First-principles data

crystal, symmetry, system, method, remark, result, measured
Br2CdH2K2, P4/mmm, -, MACE-MPA-0+D3(BJ) (machine-learned potential), -, elastic constant C11 48.78 GPa; elastic constant C12 25.38 GPa; elastic constant C13 -0.63 GPa; elastic constant C33 18.36 GPa; elastic constant C44 -11.64 GPa, -
2H-CuGaO2, P63/mmc, -, GGA-PBEsol, without LO-TO splitting, highest zone-center phonon 749 cm-1, "CuGaO2 (rhombohedral delafossite, R-3m): highest zone-centre phonon = 729 cm⁻¹ (Raman spectroscopy)"
wurtzite Si0.5Ge0.5, -, +1% [1-100] uniaxial strain, GW (G0W0 from PBEsol), -, theoretical band gap 0.77 eV, "Si0.5Ge0.5 (alloy, amorphous): optical gap = 1.43 eV (film, hydrogenated a-Si,Ge:H, about 50 at.% Ge, magnetron sputtered, Tauc plot)"
L10 NiFe, P4/mmm, at 6 GPa, EAM (force field), -, volume 10.9 Å³/atom, NiFe (P4/mmm) at ambient pressure: volume = 11.49 Å³/atom (diffraction)
Ba2O6SnTi, P4/mmm, -, r²SCAN+rVV10, doubtful: it includes the strain energy of another functional's geometry, formation energy -3.06 eV/atom, -
CoIrCuAl, I-4m2, -, r²SCAN, -, magnetic moment 0.55 μB/atom, -
pseudobrookite-type MgO5Ti2, -, ε_biax = +1% in the (001) plane, rigid-ion Morse (force field), -, "energy relative to the unstrained cell 2.442 meV/atom; mean in-plane stress, positive in tension 3.309 GPa", -
Al2HfO6Pb, P4/mmm, -, GGA-PBE, -, electron effective mass 0.51 m_e, -
Ag2AuInPd, R3m, -, GGA-PBEsol, -, formation energy -0.07 eV/atom, -
CuAu-I Ga0.5Al0.5As, -, -, GGA-PBEsol, without LO-TO splitting, highest zone-center phonon 367 cm-1, -
ordered In0.5Ga0.5P0.5As0.5, P3m1, -, HSEsol, -, theoretical smallest direct gap 1.051 eV, -
ordered PtGe0.25Si0.75, Pm, +1% [010] uniaxial strain, GGA-PBE, -, volume 15.8 Å³/atom, -
SeTaTe, P-6m2, -, rev-vdW-DF2, -, density of states within about 0.2 eV of the Fermi level 1.035 states/eV per atom, -
ordered W0.25Mo0.75S2, P-6m2, -, HSE06@PBE, -, theoretical band gap 1.38 eV, -
BaSnHf2O6, Pmm2, +0.8% biaxial strain in the (001) plane, GGA-PBEsol, doubtful, hole mass (harmonic mean over directions) 2.261 m_e, -
Al2CaO6Sn, R-3, P = 3 GPa, PBEsol+D3(BJ), -, volume 12.1 Å³/atom, -
ordered In0.4Al0.6Bi, R3m, -, PW91, -, formation energy 0.05 eV/atom, -
Eu2In2O5, Pbam, -, PBE+U, -, formation energy -2.43 eV/atom, -
MnFeB8, P2/m, -3% uniaxial strain along [001], GGA-PBE, doubtful, energy relative to the unstrained cell 17.66 meV/atom, -
CoFe2Pd, P4/mmm, -, rVV10, -, magnetic moment 1.85 μB/atom, -
C2SiTi, P3m1, ε_biax = +1.5% in the (0001) plane, GGA-PBEsol, -, strain normal to the (0001) plane -2.236 %, -
LuAgS2, I41/amd, -0.8% biaxial strain in the (100) plane, r²SCAN, -, "hole mass (harmonic mean over directions) 0.509 m_e; energy relative to the unstrained cell 1.018 meV/atom; mean in-plane stress, positive in tension -1.017 GPa", -
RuBNP, P-6m2, -, SCAN, doubtful: it includes the strain energy of another functional's geometry, formation energy 0.33 eV/atom, -
ordered Cd0.5Zn0.5SiO3, R3, -, GGA-PBEsol, -, formation energy -2.17 eV/atom, -
MoCrO6, Amm2, "+3.6% biaxial strain in the (001) plane, other dimensions held", PET-OMAD-S (machine-learned potential), -, "energy relative to the unstrained cell 23.98 meV/atom; mean in-plane stress, positive in tension 7.204 GPa", -
InAlBi2, R-3m, +3% uniaxial strain along [0001], AM05, -, density of states within about 0.2 eV of the Fermi level 0.592 states/eV per atom; mean Fermi velocity 8.214 10⁵ m/s, -
Ti3AlO6, R3, on the lattice of Ti3GaO6, GGA-PBEsol, -, density of states within about 0.2 eV of the Fermi level 0.600 states/eV per atom; spin polarisation near the Fermi level 19.68 %; largest spin moment on one atom 0.381 μB, -
Hf2Zr2GeO10, R-3m, -, GGA-PBEsol, -, volume 10.4 Å³/atom, -
HfMoN, P3m1, on the lattice of HfMoC, GGA-PBE, -, theoretical band gap 0.00 eV, -
GaAl2P3, Cc, +1.2% biaxial strain in the (010) plane, GFN1-xTB (tight binding), -, volume 22.1 Å³/atom, -
zinc-blende InAs, F-43m, -1% uniaxial strain along [001], GGA-PBEsol, -, volume 28.1 Å³/atom, unstrained InAs (F-43m): volume = 27.79 Å³/atom (diffraction)
ordered BaHf0.5Zr0.5O3, P4/mmm, -, GGA-PBE, doubtful: it includes the strain energy of another functional's geometry, formation energy -3.33 eV/atom, -